DFT results

Within PBEsol+DMFT, Hf₄Fe₃Ir in P4/mmm is found to have a computed band gap of 0.00 eV. Within HSE, GaInAl₂N₄ in C2/m (ε_[001] = -0.75%, uniaxial) is found to have a computed band gap of 3.45 eV. Within LDA, NiAs-type AlAs (biaxially strained by +2% in the (0001) plane) is found to have a computed band gap of 0.00 eV. Experimentally, unstrained AlAs (zincblende, F-43m) has a band gap of 2.15 eV (300 K, indirect). Lu2NiIrAl4 in Amm2 (+3% biaxial strain in the (010) plane) was studied in LAK, where its computed band gap equals 0.00 eV. Ba₅Ga in P4/mmm was studied in HSEsol, where its computed band gap equals 0.00 eV. Within MS1, Ca₂NbO₃ in C2/m (remark: doubtful: a missing or small moment may come from starting with too little spin, or none) is found to have a computed band gap of 0.00 eV. Within DD-r2SCANH, RbTiPO5 in Pna21 (at 5 GPa) is found to have a computed band gap of 6.07 eV. In the lab, RbTiPO5 (Pna21) at ambient pressure shows an optical gap of 3.35 eV (along b, polarized transmission). ZnSb₂O₆ in C2/m (external pressure of 5 GPa) was studied in HSE, where its computed band gap equals 2.66 eV. In experiments on ZnSb2O6 (tri-rutile, P42/mnm) at ambient pressure, the band gap is 3.38 eV (single crystal, optical absorption). Within N12-SX, Y2TaN3O in Immm (at 15 GPa) is found to have a computed band gap of 1.18 eV. Ti₄PtSe₁₀ in P-3m1 was studied in r2SCAN+D3(BJ), where its computed band gap equals 0.00 eV. KCaSbBr₂Cl₄ in C2 was studied in M05, where its computed band gap equals 5.13 eV. Zr₃N₂ in R-3c was studied in LDA, where its computed band gap equals 0.00 eV. Within r²SCAN, MnGaGe in P4/nmm (magnetic moments reversed on every other (001) plane) is found to have a computed band gap of 0.00 eV. Cs₂Mg₂Zn₆As₃P₃ in Fmm2 (Fmm2 ordering, 47% unlike pairs) was studied in GGA-PBEsol, where its computed band gap equals 0.27 eV. cinnabar-type HgSe in P3₂21 (under +1.2% shear between [11-20] and [1-100]) was studied in DD-r2SCANH, where its computed band gap equals 1.43 eV. In experiments on unstrained HgSe (F-43m), the band gap is 0.0 eV (zero-gap material). Within SCAN0, HfS₃ in P2₁/m (ε_[100] = -3%, uniaxial) is found to have a computed band gap of 2.83 eV. Measurements on unstrained HfS3 (ZrSe3 type, P21/m) find an optical gap of 2.8 eV (optical absorption). LiCoC₄O₄ in P-43m (external pressure of 6 GPa) was studied in BLYP, where its computed band gap equals 4.20 eV. Mn₂ZnGa in P4/mmm was studied in LDA, where its computed band gap equals 0.00 eV. Within HSE, NaNbWO6 in P-421m is found to have a computed band gap of 3.90 eV. Within GW (G0W0@HSE06), IrAlF₆ in R-3 is found to have a computed band gap of 7.03 eV. Ni8As2P in C2/m (+1.6% biaxial strain in the (001) plane, other dimensions held) was studied in HISS, where its computed band gap equals 0.00 eV. Within LAK, Sc₃HfN₄ in Cmmm is found to have a computed band gap of 0.00 eV. CdMg₃S₂Te₂ in R3m was studied in B3LYP, where its computed band gap equals 2.00 eV. Within HSE03, Ba3Mg3In2Ga in P-62m (+2% biaxial strain in the (11-20) plane) is found to have a computed band gap of 0.00 eV. Within AM05, Ti₂SnO in P6₃/mmc is found to have a computed band gap of 0.00 eV. CaLa₂O₄ in Fd-3m (at the lattice parameters of CaY₂O₄) was studied in GGA-PBEsol, where its computed band gap equals 3.58 eV. Within optPBE-vdW, C₆H₆Se₆ in P2₁/c (at the lattice parameters of C₆H₆S₆) is found to have a computed band gap of 1.64 eV. double perovskite Ba₂ZnMoO₆ was studied in HSE, where its computed band gap equals 3.57 eV. WMoPAs₃ in Cm was studied in PBEsol+DMFT, where its computed band gap equals 0.00 eV. Within HSE, BaBiO₃ in Pm-3m (external pressure of 16 GPa) is found to have a computed band gap of 0.00 eV. Within HSE, HfFeAs in P-62m (remark: not the ground state) is found to have a computed band gap of 0.00 eV. Within AM05, Cu2TeSe6 in P-31m (on the lattice of Pd2TeSe6) is found to have a computed band gap of 0.00 eV.